Simulation summary

compound, symmetry, method, volume per atom [Å³/atom], expt.
LiCaGaN2, P2_1/c, r2SCAN, 11.7, -
Nb3N5, Cmcm, r2SCAN, 12.8, -
CaPt2B2, C2/m, PBEsol, 16.8, -
HgGe(BO3)2, R-3, r2SCAN, 10.0, -
bismuth ferrite (BiFeO3), Cc, r2SCAN, 13.5, BiFeO3 (R3c): volume 12.48 Å³/atom (diffraction)
Tl2TeCl6, R-3, r²SCAN+rVV10, 27.9, Tl2TeCl6 (Fm-3m): volume 28.68 Å³/atom (diffraction)
LiIn3Br6, Fm-3m, r²SCAN+rVV10, 29.5, -
YHg, Pm-3m, r2SCAN, 25.4, volume 24.96 Å³/atom (diffraction)
SrZnAs2, P2_1/m, r²SCAN+rVV10, 22.7, -
Ba2PbSb2, Immm, r²SCAN+rVV10, 36.6, -
Rb2LiGaF6, P4/mmm, r2SCAN, 14.0, Rb2LiGaF6 (R-3m): volume 14.17 Å³/atom (diffraction)
Rb2KTbF6, R3, PBEsol, 20.1, -